C12H14O5S in P-1 was studied in r²SCAN+rVV10, where its atomic volume equals 9 Å^3/atom. Within r²SCAN+rVV10, RhBa2Sb in Amm2 is found to have an atomic volume of 33 Å^3/atom. In experiments on Cu2Mg2(PO4)2(OH)2·5H2O (C2/c), the volume is 8.86 Å³/atom (diffraction). Cu2Mg2(PO4)2(OH)2·5H2O in C2/c was studied in r²SCAN+U+rVV10, where its atomic volume equals 9 Å^3/atom. Fe3Sr3N5 in P-1 was studied in r²SCAN, where its atomic volume equals 15 Å^3/atom.